Computed values

| formula | symmetry | system | method | remark | result | expt. |
|---|---|---|---|---|---|---|
| Al2NP | Pmc21 | - | DFT (PBEsol) | - | bulk modulus B 128 GPa | - |
| trigonal Al₂C | #164 | - | HSE06 hybrid DFT | - | volume 12.3 Å3/atom | - |
| tetragonal RbAlF₄ | #123 | - | BEEF-vdW | - | minimum optical phonon frequency ω_min at the Γ point (imaginary modes negative) 78.11 1/cm | - |
| Ta2Ru | P4/mmm | - | DFT (PBEsol) | - | c-axis resistivity–mean free path product 20.53 10⁻¹⁶ Ω m² | - |
| rhombohedral In₃GaSe₆ | #146 | - | HSE06 hybrid DFT | - | D(E) averaged from about 0.2 eV below to about 0.2 eV above EF 0.086 states/eV per atom | - |
| trigonal LiFeF₆ | #149 | - | MACE-MPA-0 (machine-learned potential) | - | bulk modulus B 33 GPa | - |
| Hf2TiS2Se4 | P-3m1 | - | HSE06+D3(BJ) | - | calculated VBM–CBM gap 0.38 eV | - |
| monoclinic Ti₄MoWC₄ | #6 | - | HSE06 hybrid DFT | - | volume 11.4 Å3/atom | - |
| Hg3MgSe4 | R3m | - | HSE06 hybrid DFT | - | calculated VBM–CBM gap 0.38 eV | - |
| rhombohedral LaNiO₃ | - | - | DFT (PBEsol) | - | volume 10.9 Å3/atom | volume = 11.25 Å³/atom (diffraction) |
| tetragonal BSi₂As | #122 | (100) in-plane biaxial strain of +0.5% | SOGGA | - | volume 16.1 Å3/atom | - |
| BaS2 | Immm | +2.4% biaxial strain in the (010) plane | MACE-MPA-0+D3(BJ) (machine-learned potential) | without LO-TO splitting | maximum zone-center phonon frequency (no LO-TO splitting) 457 1/cm | BaS2 (C2/c): highest zone-centre phonon = 474 cm⁻¹ (nanostructure, Raman) |
| La4Pd2Zn2BC | I4/mmm | -2.4% uniaxial strain along [100] | r²SCAN+SOC | - | volume 23.2 Å3/atom | - |
| tetragonal GaNbO₄ | #82 | ε_[110] = -1%, uniaxial | WC | - | volume 23.7 Å3/atom | unstrained GaNbO4 (C2): volume = 12.59 Å³/atom (diffraction) |
| monoclinic Ba₄PdPt₃Te₄ | #5 | - | HSE06 hybrid DFT | - | volume 29.1 Å3/atom | - |
| monoclinic MgCdZn₂S₄ | #8 | - | HSE06 hybrid DFT | - | bulk modulus B 66 GPa | - |
| rhombohedral LaZnPO | #166 | ε_[112̄0] = -3%, uniaxial | HSE06 hybrid DFT | - | minimum optical phonon frequency ω_min at the Γ point (imaginary modes negative) 78.12 1/cm | - |
| tetragonal Ir₂PtNi | #119 | +1.5% biaxial (001) strain at constant perpendicular cell length | HSE06 hybrid DFT | without LO-TO splitting | maximum zone-center phonon frequency (no LO-TO splitting) 224 1/cm | - |
| orthorhombic TiV₂C | #63 | - | DFT (PBEsol) | - | minimum optical phonon frequency ω_min at the Γ point (imaginary modes negative) 186.3 1/cm; λep 0.458; electronic mean free path at T = 300 K 3.616 nm | - |
| trigonal Mg₂Cd₃HgSe₆ | #156 | - | AM05 | - | calculated VBM–CBM gap 0.47 eV | - |
| monoclinic CaPtAs₂O₈ | #12 | (001) in-plane biaxial strain of -1% | r2SCAN meta-GGA | - | minimum optical phonon frequency ω_min at the Γ point (imaginary modes negative) 37.29 1/cm; mean electronic dielectric constant ε∞ 3.957; n∞ (orientational average) 1.989 | - |
| rhombohedral WAl₅ | #155 | ε_[11̄00] = +2.4%, uniaxial | HSE06 hybrid DFT | without LO-TO splitting | maximum zone-center phonon frequency (no LO-TO splitting) 411 1/cm | - |
| hexagonal YAu₂Zn₃ | #191 | - | DFT (PBEsol) | - | volume 17.5 Å3/atom | - |
| SrCa4O5 | C2/m | -0.8% biaxial strain in the (001) plane | r2SCAN meta-GGA | - | minimum optical phonon frequency ω_min at the Γ point (imaginary modes negative) 133.9 1/cm; mean electronic dielectric constant ε∞ 3.534; n∞ (orientational average) 1.880 | - |